DFT results

With PET-OMAD-S (machine-learned potential), we obtain for WTiSi4 (space group Amm2) a V/N of 14 Å3/atom. With SCAN, we obtain for ordered Mg0.5Cd0.5GeAs2 (space group I-4) a V/N of 25 Å3/atom. Experimentally, AuRbI3 (C2/m) has a volume of 40.85 Å³/atom (295 K, diffraction). Calculations on AuRbI3 (space group C2/m) with r²SCAN yield a V/N of 42 Å3/atom. With SevenNet-l3i5 (machine-learned potential), we obtain for inverse Heusler Mn2CoSi (space group F-43m) a V/N of 11 Å3/atom.